EAM (force field) predicts that monoclinic ordered Mo₀.₅W₀.₅Pt (C2/m) has a volume per atom of 16 A^3/atom.
HSE06 predicts that orthorhombic Ag₂InAsSe₄ (Aem2) has a volume per atom of 28 A^3/atom.
PBEsol predicts that trigonal Pt-Cu-Ga compound PtCu₄Ga (P3̄m1) has a volume per atom of 13 A^3/atom.
MACE-MPA-0 (machine-learned potential) gives monoclinic ordered Ta₀.₅Nb₀.₅Co (P2₁/m) a volume per atom of 14 A^3/atom.
PBEsol predicts that NaLi3B4C4 (P-6m2) has a volume per atom of 8 A^3/atom.
rigid-ion Morse (force field) predicts that Mg2SiO4 (P-3m1) has a volume per atom of 11 A^3/atom. Measurements on Mg2SiO4 (Pnma) find a volume of 10.37 Å³/atom (diffraction).
r2SCAN predicts that TiRu2Pt2Al3 (P4mm) has a volume per atom of 14 A^3/atom.
PET-OMat-S (machine-learned potential) predicts that monoclinic La₆SbBi₅ (C2/m) has a volume per atom of 37 A^3/atom.
HSE06 predicts that pucherite (BiVO₄) has a volume per atom of 13 A^3/atom. When it is measured, the volume is 13.51 Å³/atom (diffraction).
PET-OMat-S (machine-learned potential) gives cubic Be₃Mn₄Si₃O₁₂Se (P4̄3n) (remark: not the ground state) a volume per atom of 13 A^3/atom.
rigid-ion Morse (force field) predicts that Li2BaGeO4 (I-42m) has a volume per atom of 13 A^3/atom.
PBEsol gives rhombohedral zirconium tungsten vanadium carbide Zr₂WVC₄ (R3m) a volume per atom of 11 A^3/atom.
LDA gives tetragonal Hf₂SiGeO₈ (I4̄m2) a volume per atom of 11 A^3/atom.
PBEsol predicts that tetragonal VGeO₄ (I4₁md) has a volume per atom of 10 A^3/atom.
r2SCAN+D4 gives tetragonal Cs₂Rb₂OAt₂ (I4/mmm) a volume per atom of 45 A^3/atom.
MACE-MPA-0 (machine-learned potential) predicts that Sr8Bi3SbO2 (Amm2) has a volume per atom of 32 A^3/atom.
PBEsol gives HgZn2S3 (Cmc21) a volume per atom of 21 A^3/atom.
PBEsol gives orthorhombic Bi₄Se₃O₄ (Amm2) a volume per atom of 19 A^3/atom.
r2SCAN predicts that orthorhombic scandium gold silicide ScAu₂Si (Cmcm) has a volume per atom of 18 A^3/atom.
PBEsol predicts that Zr2Ti2Fe2As3 (Amm2) has a volume per atom of 15 A^3/atom.
r2SCAN predicts that Mg2La2N2SO (Pm) has a volume per atom of 19 A^3/atom.
r2SCAN predicts that tetragonal Sc-Hf-Cu compound Sc₂HfCu (P4/mmm) has a volume per atom of 20 A^3/atom.
r2SCAN predicts that monoclinic potassium tungsten oxide K₂W₂O₇ (P2₁/c) has a volume per atom of 15 A^3/atom. In experiments on it, the volume is 14.36 Å³/atom (diffraction).
PBEsol gives orthorhombic nickel zinc silicide Ni₈ZnSi₂ (Immm) a volume per atom of 11 A^3/atom.